Computed values

compound & symmetry & case & expt. & functional & remark & result \\
\hline
In2(CN2)3 & C2/m & - & - & hybrid DFT (HSE06) & - & calculated minimum direct band gap 3.68 eV; calculated band gap including spin-orbit coupling 3.51 eV \\
LiMnPO4 & I212121 & - & LiMnPO4 (olivine, Pnma): ordered moment 5.2 μB (for Mn, neutron diffraction) & r2SCAN+U & - & max. atomic moment 4.11 μB; net magnetization 0.00 T; min(E_non-FM) − E_FM -6 meV per magnetic atom \\
SnTaS3 & P-1 & - & - & r2SCAN+rVV10 & the magnetic order is undecided & max. atomic moment 0.09 μB; net magnetization 0.01 T; magnitude of the spin polarization at the Fermi level 3 %; min(E_non-FM) − E_FM 1 meV per magnetic atom \\
CaScAlSiO6 & P21/c & - & - & hybrid DFT (HSE06) & - & calculated minimum direct band gap 7.03 eV \\
RbNb5O13 & Immm & - & - & DFT (r2SCAN) & - & mean atomic volume 15.9 Å3/atom \\
BiScS2 & C2/c & - & - & HSE06 with spin-orbit coupling & - & HSE06 energy gap without minus with spin-orbit interaction 0.00 eV \\
Cr2ZrC6Te4 & P-3m1 & - & - & DFT (r2SCAN) & the magnetic order is undecided & max. atomic moment 3.46 μB; net magnetization 0.28 T; magnitude of the spin polarization at the Fermi level 38 %; min(E_non-FM) − E_FM 0.0 meV per magnetic atom \\
VS2 & P-3m1 & - & - & rev-vdW-DF2 & - & magnetic moment 0.00 μB per atom \\
B20 RhSi & P213 & (100) surface, sites: 1 & - & RPA, on RPBE's structures & - & hydrogen adsorption energy in the random phase approximation 0.12 eV \\
K2Zr3Te4 & R3m & - & - & rev-vdW-DF2 & - & formation energy -0.82 eV atom⁻¹ \\
Ti8CN2 & C2/m & - & - & hybrid DFT (HSE06) & - & calculated electronic band gap 0.00 eV \\
CaNi4O8 & P63/mmc & - & - & r2SCAN+U+rVV10 & - & calculated density 4.37 g/cc; ΔE vs. competing phases 46 meV/atom \\
FeAs3 & P21/c & - & - & DFT (r2SCAN) & - & max. atomic moment 1.00 μB; net magnetization 0.00 T; min(E_non-FM) − E_FM -40 meV per magnetic atom \\
AuGe16F31 & P1 & - & - & HISS & - & calculated HISS band gap 3.41 eV \\
NASICON-type AgTi2(PO4)3 & - & - & - & DFT (r2SCAN) & - & energy gain on self-trapping of an excess electron 0.67 eV; electron polaron level below the CBM 1.48 eV \\
ordered Mg0.5Zn0.5BeTe2 & P21 & - & - & hybrid DFT (HSE06) & - & calculated minimum direct band gap 2.80 eV \\
Sr2CuAsTe & P63/mmc & neutral vacant copper site (Va_Cu), Cu-rich regime & - & DFT (r2SCAN) & - & E_form 0.04 eV \\
Nb3MoInB4 & Immm & - & - & r2SCAN+rVV10 & - & shear modulus μ 114 GPa; tensile modulus 289 GPa \\
Pb8Zr7TcO23F & P1 & - & - & hybrid DFT (HSE06) & - & calculated electronic band gap 1.52 eV \\
Na2WO4 & C2/c & - & - & DFT (r2SCAN) & - & magnetic moment 0.00 μB per atom \\
PbCe2ThGe4O16 & C222 & - & - & hybrid DFT (HSE06) & - & calculated electronic band gap 3.17 eV \\
BaO & P4/nmm & - & - & r2SCAN+rVV10 & - & mean atomic volume 19.8 Å3/atom \\
hexagonal BiPO4 & P3121 & - & BiPO4 (monazite-type monoclinic (phase II), P21/c): bulk modulus 101 GPa (300 K, high-pressure powder XRD) & DFT (r2SCAN) & - & bulk modulus K 64 GPa \\
LiHfPd2 & I4/mmm & - & - & DFT (r2SCAN) & - & magnetic moment 0.00 μB per atom \\
In2O2(CO3) & Pbam & - & - & hybrid DFT (HSE06) & - & calculated electronic band gap 3.48 eV \\
1T-GeS2 & - & - & - & optB86b-vdW & - & calculated minimum direct band gap 1.14 eV \\
Fe2PdAu & P4mm & - & - & DFT (r2SCAN) & - & formation energy -0.05 eV atom⁻¹ \\
Pr2MgPdO6 & P21/c & - & - & r2SCAN for the defects, against the other code's G0W0 band edges & - & Fermi-level limit for hole doping measured upward from the one-shot GW valence band top 0.90 eV; depth of the n-type pinning level below the G₀W₀ quasiparticle CBM 1.29 eV \\
In2Nb4N3 & P-6m2 & - & - & DFT (r2SCAN) & - & formation energy -0.82 eV atom⁻¹ \\
Nd3AsSe3 & P213 & - & - & r2SCAN+rVV10 & 4f moments left out & magnetic moment 0.00 μB per atom \\
La2SbS & R-3m & (10-14) surface & - & r2SCAN+rVV10 & - & vacuum work function 2.97 eV \\
AcZrO2N & Pna21 & - & - & DFT (r2SCAN) & - & shear modulus μ 89 GPa; tensile modulus 228 GPa \\